* boron nitride (space group P63/mmc), +1% biaxial strain in the (0001) plane: GFN1-xTB (tight binding) volume 9.3 Å³ per atom; vs experiment: unstrained BN (P63/mmc): volume = 9.04 Å³/atom (diffraction)
* InCu2VF7 (space group Imma): r2SCAN meta-GGA largest on-site spin moment 2.560 μB